Al$_{2}$TaNbO$_{8}$ (aluminum tantalum niobium oxide) in Pnc2, under 12 GPa pressure; PBEsol; cell volume per atom: 9.6 Å³/atom
CePtPO in P4/nmm; SevenNet-0 (machine-learned potential); cell volume per atom: 16.8 Å³/atom
intermetallic Au$_{6}$Zn in R$\bar{3}$, under 5 GPa pressure; PET-MAD-S 1.6 (machine-learned potential); cell volume per atom: 16.6 Å³/atom
Pt3Pd4 in R3; PBEsol; cell volume per atom: 14.7 Å³/atom
carbon bisulfide (CS$_{2}$) in R$\bar{3}$m; HSE06+D3; cell volume per atom: 30.2 Å³/atom
lithium tetrachlorogallate (LiGaCl$_{4}$) in I$\bar{4}$; SevenNet-l3i5 (machine-learned potential); cell volume per atom: 31.2 Å³/atom
La$_{3}$MnFeSb$_{3}$O$_{14}$ in R$\bar{3}$m; PBEsol; cell volume per atom: 13.2 Å³/atom
C$_{6}$Cl$_{2}$N$_{2}$S$_{4}$ in P2$_{1}$/c, +1.2% isotropic strain within the (001) plane; rVV10; cell volume per atom: 16.8 Å³/atom [lab value: unstrained C6Cl2N2S4 (P21/c): volume 16.90 Å³/atom (293 K, diffraction)]
CaCoGe (calcium cobalt germanide) in C2/m, under 6 GPa pressure; PBEsol; cell volume per atom: 17.5 Å³/atom
intermetallic WPt$_{5}$ in P4/mmm, under 8 GPa pressure; EAM (force field); cell volume per atom: 15.0 Å³/atom
SnPbSi$_{4}$CGe$_{5}$ in R3, +2.4% isotropic strain within the (0001) plane; r2SCAN; cell volume per atom: 22.3 Å³/atom
Sr4As2ClBr in P-1; PBEsol; cell volume per atom: 30.6 Å³/atom